Calculated properties

Formula  Space group  System  Theory  Remark  Result  expt.
trigonal Hf2Ni4ZnAl  P-3m1  (10-10) surface plane, 7.0 Å film  r²SCAN+rVV10  -  density of states within about 0.2 eV of the Fermi level 0.545 states/eV per atom  -
orthorhombic Au2ZnAl2  Pmmn  (010) surface plane, 8.7 Å film  vdW-DF-cx  -  density of states within about 0.2 eV of the Fermi level 0.346 states/eV per atom  -
rhombohedral titanium(I) fluoride  R-3m  two-dimensional (2D) nanosheet, 2 layers  LDA  -  density of states within about 0.2 eV of the Fermi level 0.339 states/eV per atom  -
tetragonal Ir8Cu  I4/mmm  (100) surface plane, 8.1 Å film  r2SCAN  -  density of states within about 0.2 eV of the Fermi level 1.218 states/eV per atom  -
tetragonal SrIr2In2  I4/mmm  (100) surface plane, 9.0 Å film  LDA  doubtful  density of states within about 0.2 eV of the Fermi level 0.464 states/eV per atom  -
rhombohedral NbSeTe  R3m  two-dimensional (2D) nanosheet, 3 layers  r²SCAN+SOC  -  density of states within about 0.2 eV of the Fermi level 0.954 states/eV per atom  -
cubic CaLaPdAu  F-43m  (110) surface plane, 12.7 Å film  r2SCAN  doubtful  density of states within about 0.2 eV of the Fermi level 0.728 states/eV per atom  -
trigonal tin ditelluride  P-3m1  (0001) surface plane, 11.4 Å film  HISS  -  density of states within about 0.2 eV of the Fermi level 0.189 states/eV per atom  -
orthorhombic HfNb2Ge  Cmcm  (001) surface plane, 8.1 Å film  r2SCAN  -  density of states within about 0.2 eV of the Fermi level 0.899 states/eV per atom  -
CrIr4  I4/m  -  r²SCAN+rVV10  -  density of states within about 0.2 eV of the Fermi level 0.904 states/eV per atom  -
monoclinic NbMn2S6  C2/m  two-dimensional (2D) nanosheet, 2 layers  r²SCAN+rVV10  -  density of states within about 0.2 eV of the Fermi level 0.316 states/eV per atom; spin polarisation near the Fermi level -66.17 %; largest spin moment on one atom 2.874 μB  -
tetragonal MgAuZn2  I-4m2  (100) surface plane, 8.1 Å film  PBEsol  doubtful  density of states within about 0.2 eV of the Fermi level 0.316 states/eV per atom  -
tetragonal MgMnGe  P4/nmm  -  LDA  -  density of states within about 0.2 eV of the Fermi level 0.525 states/eV per atom; spin polarisation near the Fermi level -25.62 %; largest spin moment on one atom 2.346 μB  ordered moment 2.9 μB (powder, for Mn, 2 K, neutron diffraction)
hexagonal BaPd2Ga  P63/mmc  (10-10) surface plane, 7.6 Å film  PBEsol  doubtful  density of states within about 0.2 eV of the Fermi level 0.659 states/eV per atom  -
hexagonal YbZnSn  P63mc  (10-10) surface plane, 15.9 Å film  r²SCAN+SOC  doubtful  density of states within about 0.2 eV of the Fermi level 4.190 states/eV per atom  -
HfAuCuIn  F-43m  (110) surface, 9.2 Å film  WC  -  density of states within about 0.2 eV of the Fermi level 0.478 states/eV per atom  -